MgGaInO4 (space group #160) by DFT-PBEsol => a 3.345 angstrom, unit-cell parameter c 25.30 angstrom
Ru4GeSi3 (space group R3), Ga substituting for Ge, 1 in 4 by DFT-r2SCAN => a 6.675 angstrom, unit-cell parameter c 8.309 angstrom, ⟨dNN⟩ (dopant site, 13-fold coordination) 2.737 angstrom, ΔV_atom/V_atom -0.085 %
TiVO4 (space group Cmmm), Cr substituting for V, 1 in 4 by DFT-PBEsol => a 6.428 angstrom, unit-cell parameter b 6.478 angstrom, unit-cell parameter c 2.887 angstrom, ⟨dNN⟩ (dopant site, 6-fold coordination) 1.943 angstrom, ΔV_atom/V_atom -0.222 %
trigonal NbLiO3, Co_Li center, 1-in-8 replacement by DFT-PBEsol => a 5.111 angstrom, unit-cell parameter c 13.90 angstrom, ⟨dNN⟩ (dopant site, 6-fold coordination) 2.106 angstrom, ΔV_atom/V_atom -0.365 %
BiSbS3, sheet by DFT-PBE => a 3.986 angstrom, unit-cell parameter b 6.914 angstrom, avg. NN distance rNN 2.729 angstrom, thickness excluding van der Waals radii 6.600 angstrom, average distance between S and its 3 nearest neighbours 2.793 angstrom
Mn3SnN (space group R-3m), O substituting for N, 1 in 6 by DFT-PBE => a 5.582 angstrom, unit-cell parameter c 7.104 angstrom, ⟨dNN⟩ (dopant site, 6-fold coordination) 2.047 angstrom, ΔV_atom/V_atom 1.433 %
ordered Sn0.5Si3.5GeC3 (space group #6) by DFT-PBEsol => a 5.845 angstrom, unit-cell parameter b 3.245 angstrom, unit-cell parameter c 11.23 angstrom, β angle of the conventional unit cell 99.21 degrees
TiSn2S6 (space group P-3m1) by PBE+D3(BJ) => a 3.578 angstrom, unit-cell parameter c 17.16 angstrom
chlorargyrite (AgCl), S_Cl center, dopant: S, 25% by DFT-PBE => a 5.500 angstrom, ⟨dNN⟩ (dopant site, 6-fold coordination) 2.750 angstrom, ΔV_atom/V_atom -5.524 %
Ta7ZrC8 (space group #10), N_C center (site 1 of 4), dopant: N, 12.5% by DFT-r2SCAN => a 5.502 angstrom, unit-cell parameter b 3.168 angstrom, unit-cell parameter c 10.52 angstrom, ⟨dNN⟩ (dopant site, 6-fold coordination) 2.290 angstrom, ΔV_atom/V_atom -0.493 %
AlInTe3 (space group #148) by DFT-PBEsol => a 7.191 angstrom, unit-cell parameter c 19.52 angstrom
BiSbSe2Te (space group #160) by PBE+D3(BJ) => a 4.170 angstrom, unit-cell parameter c 28.79 angstrom [measured: a = 4.16, c = 29.41 Å (powder XRD of crushed crystals)]
ordered Sn0.75Si0.25O2 (space group #65) by DFT-PBE => a 6.607 angstrom, unit-cell parameter b 6.621 angstrom, unit-cell parameter c 6.233 angstrom
InCuSe2 (space group #156), +1% biaxial strain in the (0001) plane, indexed on the ordered cell by DFT-PBEsol => a 4.108 angstrom, unit-cell parameter c 6.681 angstrom
Pt6ZrCa (space group #123), Ta_Zr center, 1-in-4 replacement by DFT-PBE => a 4.071 angstrom, unit-cell parameter c 8.105 angstrom, ⟨dNN⟩ (dopant site, 12-fold coordination) 2.807 angstrom, ΔV_atom/V_atom -0.524 %
NiZnSn2 (space group P-3m1), Ag substituting for Zn, under -2% of biaxial strain in the (0001) plane, 11.1% Ag by DFT-PBE => a 4.156 angstrom, unit-cell parameter c 5.187 angstrom, ⟨dNN⟩ (dopant site, 8-fold coordination) 2.814 angstrom, ΔV_atom/V_atom 0.922 %
Pd2CaAs2, thin (100)-oriented layer, around 9 Å in thickness, indices relative to the ordered structure's axes by DFT-PBEsol => a 4.285 angstrom, unit-cell parameter b 10.15 angstrom, avg. NN distance rNN 2.568 angstrom, thickness excluding van der Waals radii 6.901 angstrom
chalcopyrite AgGaSe2 (space group I-42d) by DFT-PBE => a 6.046 angstrom, unit-cell parameter c 11.26 angstrom, mass density 5.413 g/cm3, avg. NN distance rNN 2.512 angstrom, average distance between Ga and its 4 nearest neighbours 2.461 angstrom [measured: a = 5.992, c = 10.886 Å (chalcopyrite), density 5.84 g/cm³ (chalcopyrite, X-ray)]
ordered InGa0.5Al0.5O3 (space group #187), Cd_In center, 1-in-6 replacement by DFT-PBEsol => a 3.301 angstrom, unit-cell parameter c 12.00 angstrom, ⟨dNN⟩ (dopant site, 6-fold coordination) 2.265 angstrom, ΔV_atom/V_atom 0.621 %
LiPdAgIn (space group F-43m) by DFT-PBEsol => a 6.370 angstrom, mass density 8.637 g/cm3, avg. NN distance rNN 2.758 angstrom, min. internuclear distance 2.758 angstrom
SnGeSi10 (space group #8), P_Si center (site 1 of 10), 1-in-30 replacement by DFT-r2SCAN => a 14.50 angstrom, unit-cell parameter b 3.908 angstrom, unit-cell parameter c 9.344 angstrom, ⟨dNN⟩ (dopant site, 4-fold coordination) 2.375 angstrom, ΔV_atom/V_atom -0.425 %
SrPbZrTiO6 (space group Pm) by DFT-PBE (remark: doubtful) => a 4.259 angstrom
cubic SnTe, Sb_Te center, 1-in-16 replacement by DFT-PBEsol => a 6.268 angstrom, ⟨dNN⟩ (dopant site, 6-fold coordination) 3.061 angstrom, ΔV_atom/V_atom -1.151 %
anti-CdCl2-type Cs2O (space group #166) by DFT-PBEsol => a 4.125 angstrom, unit-cell parameter c 20.65 angstrom [measured: a = 4.256, c = 18.99 Å (X-ray powder diffraction)]
Ga3SbAs2 (space group #156) by DFT-PBE => a 4.179 angstrom, unit-cell parameter c 10.24 angstrom
TiN (space group I4/mmm), C substituting for N, under -0.75% of biaxial strain in the (001) plane, 6.25% C by DFT-PBEsol => a 2.951 angstrom, unit-cell parameter c 4.227 angstrom, ⟨dNN⟩ (dopant site, 6-fold coordination) 2.081 angstrom, ΔV_atom/V_atom 0.181 %
TiLaNO2 (space group #24), Zr_La center, 1-in-6 replacement by DFT-r2SCAN => a 5.622 angstrom, unit-cell parameter b 5.569 angstrom, unit-cell parameter c 7.762 angstrom, ⟨dNN⟩ (dopant site, 5-fold coordination) 2.171 angstrom, ΔV_atom/V_atom -1.270 %
HfSiC2 (space group #156), Ga_Si center (site 1 of 2), 1-in-8 replacement by DFT-r2SCAN => a 3.338 angstrom, unit-cell parameter c 10.97 angstrom, ⟨dNN⟩ (dopant site, 4-fold coordination) 2.082 angstrom, ΔV_atom/V_atom 1.102 %
Pd2LaSb2 (space group #129), Pb_Sb center (5-fold site), dopant: Pb, 12.5% by DFT-r2SCAN => a 4.700 angstrom, unit-cell parameter c 10.49 angstrom, ⟨dNN⟩ (dopant site, 5-fold coordination) 2.775 angstrom, ΔV_atom/V_atom 0.904 %
α-SnSe, Al_Sn center, dopant: Al, 25% by rev-vdW-DF2 => a 10.51 angstrom, unit-cell parameter b 3.959 angstrom, unit-cell parameter c 5.087 angstrom, ⟨dNN⟩ (dopant site, 3-fold coordination) 2.560 angstrom, ΔV_atom/V_atom -3.260 %
tetragonal scheelite VBiO4 (space group #88) by DFT-PBEsol => a 5.112 angstrom, unit-cell parameter c 11.57 angstrom, mass density 7.117 g/cm3, avg. NN distance rNN 1.843 angstrom, average distance between Bi and its 8 nearest neighbours 2.440 angstrom [measured: a = 5.147, c = 11.722 Å (tetragonal scheelite type); VBiO4 (pucherite, Pbcn): density 6.57 g/cm³]
ordered In0.25Ga0.75As0.75Sb0.25 (space group #8) by DFT-r2SCAN => a 13.84 angstrom, unit-cell parameter b 4.164 angstrom, unit-cell parameter c 7.219 angstrom, mass density 5.435 g/cm3, avg. NN distance rNN 2.495 angstrom, β angle of the conventional unit cell 99.98 degrees